First-principles data

When MgCu2-type ZrFe₂ is calculated with SevenNet-0 (machine-learned potential), the V/N is 15 Å3/atom. When it is measured, the volume is 14.83 Å³/atom (diffraction).
We ran hybrid DFT (HSE06) on CaAc₂O₄ (space group No. 139) and found that its calculated direct gap Eg,dir is 4.065 eV.
When hexagonal tungstia (space group No. 191) ([11̄00]–[0001] shear strain: +3.38%) is calculated with SOGGA (remark: doubtful), the hole effective mass mh* harmonically averaged over directions is 1.849 mₑ.
We ran hybrid DFT (HSE06) on ordered Mg₀.₅Hg₀.₅S₀.₇₅Te₀.₂₅ (space group No. 160) and found that its calculated direct gap Eg,dir is 0.642 eV.
When Sn5S3Se6Te (space group P3m1) (on the lattice of Pt5S3Se6Te) is calculated with rev-vdW-DF2, the N(E) within ~0.4 eV of EF is 0.309 states/eV per atom.
When Mn₃Co₂PtIr₂ (space group No. 42) is calculated with hybrid DFT (HSE06) (remark: not the ground state), the calculated VBM–CBM gap is 0.0 eV.
We ran DFT (r2SCAN) on ZrTiGeSi3 (space group C2) (+2.4% uniaxial strain along [001]) and found that its lattice constant a is 5.016 Å, its cell length b is 8.565 Å, its c-axis length is 5.184 Å, its calculated density is 5.118 g cm⁻³, its average distance from each atom to its closest neighbor is 2.640 Å and its shortest center-to-vertex distance in the Ge coordination polyhedron is 2.610 Å.
We ran SevenNet-0 (machine-learned potential) on SnB2O3F2 (space group P31m) and found that its bulk modulus is 49 GPa.
We ran DFT-PBEsol on ordered Sc₄.₅Al₁.₅N (space group No. 164) (12 GPa) and found that its V/N is 16 Å3/atom.
We ran DFT (r2SCAN) on ordered W₀.₇₅Mo₀.₂₅O₃ (space group No. 25) (+0.5% isotropic strain within the (010) plane) (remark: doubtful) and found that its electron band mass is 0.27 mₑ.
When BiSb₃P₄S₄ (space group No. 1) is calculated with rVV10, the enthalpy of formation is -0.1 eV atom⁻¹.
We ran vdW-DF-cx on Cs₂CaPbBr₆ (space group No. 225) and found that its electron band mass is 0.44 mₑ.
When a sheet of FeCl2 (on the lattice of CuCl2) is calculated with DFT-PBEsol, the spin polarisation in the vicinity of the Fermi level is -100 % and the maximum spin magnetic moment on a single atom is 3.421 Bohr magnetons.
When Mg₆GeO₈ (space group No. 225) (under biaxial strain of +1.6% in the (001) plane, other dimensions fixed) is calculated with DFT (r2SCAN), the E(ε) − E(0) is 5.006 meV/atom and the ⟨σ∥⟩ (tension positive) is 5.384 GPa.
When ordered K₂Na₀.₂₅Li₀.₇₅Sb (space group No. 44) is calculated with DFT-PBEsol, the V/N is 34 Å3/atom.
When NbZrB₂ (space group No. 38) is calculated with OFR2, the V/N is 12 Å3/atom.
We ran PBEsol+DMFT on BaLaFeBiO₆ (space group No. 8) and found that its largest paramagnetic-state d-shell local moment at long times is 4.388 Bohr magnetons and its max. instantaneous d moment is 4.463 Bohr magnetons.
We ran MACE-MPA-0 (machine-learned potential) on tetragonal zircon bismuth vanadium tetraoxide (+0.8% isotropic strain within the (100) plane) and found that its V/N is 15 Å3/atom. In the lab, unstrained BiVO4 (I41/amd) shows a volume of 14.63 Å³/atom (diffraction).
When ordered RuAs₁.₅P₀.₅ (space group No. 6) is calculated with DFT-PBEsol, the E_onset (α = 10 μm⁻¹) is 1.241 eV, the 589 nm reflectivity is 47.13 %, the refractive index n (λ = 589 nm) is 4.979, the extinction coefficient k at 589 nm is 1.386, the refractive index n (λ = 193 nm) is 1.339 and the extinction coefficient k at 193 nm is 2.884.
We ran DFT-PBEsol on CsCl-type iron monosilicide (uniaxial [001] strain of -1.5%) and found that its V/N is 10 Å3/atom.
When PdCoNi₂Si₈ (space group No. 166) (6 GPa) is calculated with DFT (r2SCAN), the N(E) within ~0.4 eV of EF is 0.197 states/eV per atom.
We ran DFT (r2SCAN) on 2H-gold and found that its min. optical phonon freq. at Γ (imag. as negative) is 34.30 cm-1.
When Y₂MnZn₄Ga₃ (space group No. 115) is calculated with DFT (LDA), the calculated VBM–CBM gap is 0.0 eV.
When Mn₃Sn (space group No. 194) is calculated with hybrid DFT (HSE06), the N(E) within ~0.2 eV of EF is 0.409 states/eV per atom, the spin polarisation in the vicinity of the Fermi level is -29.18 % and the maximum spin magnetic moment on a single atom is 3.583 Bohr magnetons. In experiments on it, the ordered moment is 3 μB (for Mn, by neutron diffraction).